Simulation summary

formula & space group & experiment & functional & spin moment of Os [μB] \\
\hline
Os$_{2}$KO$_{6}$ & Fd$\bar{3}$m, #227 & - & PBE0 & 1.00 \\
OsO$_{2}$ & P4$_{2}$/mnm, #136 & - & r2SCAN & 0.45 \\
OsNaO$_{3}$ & Pnma, #62 & ordered moment = 1 μB (for Os, by neutrons and x-rays) & PBEsol & 0.63 \\
OsCa$_{3}$LiO$_{6}$ & R$\bar{3}$c, #167 & ordered moment = 2.2 μB (for Os, neutron powder diffraction) & r2SCAN0 & 1.42 \\
C14 YOs2 & P63/mmc & - & B3LYP & 0.26 \\